DFT results

bismuthinite (bismuth sulfide) (space group Pnma) was studied in LDA, where its CBM effective mass equals 0.40 m_e. Measurements on Bi2S3 (Pnma) find an electron mass of 0.76 m_e (polycrystal, 3.4e+19 carriers per cm³, 295 K).
InCo2AsP (space group Fmm2) (on the lattice of MgCo2AsP) was studied in AM05, where its average DOS within approximately ±0.2 eV of the Fermi level equals 0.704 states/eV per atom.
Within optB88-vdW, Cu2Sb-type manganese aluminum germanide (space group P4/nmm) is found to have an average DOS within approximately ±0.2 eV of the Fermi level of 0.549 states/eV per atom, a spin polarisation near the Fermi level of -53.31 % and a largest on-site spin moment of 1.742 Bohr magnetons. Experiment gives it an ordered moment of 1.7 μB (Cu2Sb type, for Mn, M(I) site).
C12H4F4Cl2O2 (space group P-1) (at 2 GPa) was studied in rVV10 (remark: without LO-TO splitting), where its ω_max(Γ) equals 3147 cm⁻¹.
Within PBEsol, Mg2Zn4Se4TeS (space group Cm) is found to have a formation energy of -0.79 eV atom⁻¹.
VCo2Pb (space group I4/mmm) (on the lattice of VCo2Ge) was studied in r2SCAN, where its magnetic moment per atom equals 0.75 μ_B/atom.
TaCuAgAl (space group F-43m) was studied in MACE-MPA-0 (machine-learned potential), where its volume per atom equals 15.4 A^3/atom.
C5H5Cl3Ti (space group P21/m) was studied in HSE06+D3(BJ) (remark: doubtful), where its harmonic average of the effective mass of holes over crystal directions equals 3.859 m_e.
Within MACE-MPA-0 (machine-learned potential), CuZn2P2O8 (space group P-1) (-2.4% biaxial strain in the (100) plane) is found to have a volume per atom of 11.3 A^3/atom.
L10 CoPt (space group P4/mmm) was studied in PBEsol, where its magnetic moment per atom equals 1.08 μ_B/atom. As measured, it has a net moment of 1.2 μB/atom.
Within LDA, ZrC12 (space group Fm-3m) (on the lattice of ZrB12) is found to have an average DOS within approximately ±0.4 eV of the Fermi level of 0.508 states/eV per atom.
CuInSn6 (space group R-3) (-2.4% uniaxial strain along [1-100]) was studied in HSE06, where its theoretical band gap equals 0.00 eV.
Within PBEsol, MnAs2O6 (space group P-31m) (spins parallel) is found to have a unit cell dimension a of 4.838 Å, a cell parameter along the c axis of 4.651 Å, a mass per unit volume of 5.299 g/cc and an average nearest-neighbor distance of 1.891 Å. Experimentally, MnAs2O6 (P-31m) has a = 4.796, c = 4.692 Å (neutron powder diffraction).
Tl5Sn3 (space group P4/mmm) was studied in LDA, where its average DOS within approximately ±0.2 eV of the Fermi level equals 0.477 states/eV per atom.
Within PBEsol+D3, BaZnGa2Al (space group I-4m2) (remark: doubtful: it includes the strain energy of another functional's geometry) is found to have a formation energy of -0.39 eV atom⁻¹.
Within PET-OMat-S (machine-learned potential), iron diboride (FeB2) (space group P6/mmm) is found to have a volume per atom of 7.3 A^3/atom. In the lab, it shows a volume of 8.12 Å³/atom (diffraction).
Ag7Zr6F31 (space group R-3) (-0.5% uniaxial strain along [11-20]) was studied in HSE06, where its theoretical smallest valence-to-conduction band gap at the same k-point equals 4.920 eV, its E(ε) − E(0) equals 0.079 meV atom⁻¹ and its uniaxial stress (+ tensile, − compressive) equals -0.408 GPa.
Within r2SCAN, Sn3As2Se3Te3 (space group C2/m) (on the lattice of Sn3Sb2Se3Te3) is found to have an average nearest-neighbor distance of 2.789 Å and an avg. NN distance at the As site (6 neighbors) of 2.974 Å.
hcp cobalt (space group P63/mmc) was studied in TM, where its magnetic moment per atom equals 1.61 μ_B/atom. Experiment gives Co (P63/mmc) a saturation moment per atom of 1.71 μB (298 K).
Within SevenNet-0 (machine-learned potential), La6GeSb2 (space group Amm2) (remark: doubtful) is found to have a volume per atom of 32.5 A^3/atom.
Pb3Hg2Te5 (space group R-3m) was studied in PET-MAD-S 1.6 (machine-learned potential), where its formation energy equals -0.33 eV atom⁻¹.
Within HLE17, CaPdO3 (space group P63mc) (remark: doubtful) is found to have a CBM effective mass of 7.27 m_e.
Mg3HgZn2S6 (space group P1) (Cm order with 40% unlike pairs) was studied in PBEsol, where its volume per atom equals 21.8 A^3/atom.
Within HSE06, MgCdHg2Se4 (space group P3m1) (-3% biaxial strain in the (0001) plane) is found to have a theoretical band gap of 0.50 eV.
Within LDA, Sr3In2O5Se (space group P4/mmm) (remark: doubtful) is found to have a harmonic average of the effective mass of holes over crystal directions of 0.732 m_e.
Eu2H3F (space group P-3m1) was studied in PBEsol, where its mass per unit volume equals 7.379 g/cc, its average nearest-neighbor distance equals 2.360 Å, its unit cell dimension a equals 3.869 Å, its cell parameter along the c axis equals 5.659 Å and its avg. NN distance at the F site (14 neighbors) equals 2.777 Å.
bismuth tungstate (Bi2WO6) (space group C2/m) (-4.5% uniaxial strain along [010], other dimensions held) was studied in r2SCAN, where its average nearest-neighbor distance equals 2.030 Å, its shortest center-to-vertex distance in the W coordination polyhedron equals 1.768 Å and its maximum first-shell W–neighbour separation r_max equals 2.267 Å.
Within r2SCAN, gamma''-NbNi3 (space group I4/mmm) (+2% uniaxial strain along [001], other dimensions held) is found to have an average DOS within approximately ±0.2 eV of the Fermi level of 0.402 states/eV per atom, an avg. Fermi velocity vF of 4.159 10⁵ m/s, an E(ε) − E(0) of 4.462 meV atom⁻¹ and a uniaxial stress (+ tensile, − compressive) of 6.315 GPa.
Fe7InCN (space group P4/nmm) was studied in PBEsol, where its average DOS within approximately ±0.4 eV of the Fermi level equals 1.134 states/eV per atom, its spin polarisation near the Fermi level equals -27.54 %, its largest on-site spin moment equals 3.080 Bohr magnetons and its E − E(F-43m ordering) equals 1.719 meV atom⁻¹.
Within r2SCAN, CrZnO2 (space group R-3m) is found to have an average DOS within approximately ±0.2 eV of the Fermi level of 0.351 states/eV per atom, an avg. Fermi velocity vF of 3.184 10⁵ m/s, a spin polarisation near the Fermi level of 50.70 % and a largest on-site spin moment of 2.792 Bohr magnetons.
Within rVV10, FeMoSe4Cl (space group P4/nmm) is found to have a formation energy of -0.11 eV atom⁻¹.
Within SevenNet-l3i5 (machine-learned potential), Zn2Zr3O8 (space group C2/m) is found to have a volume per atom of 13.3 A^3/atom.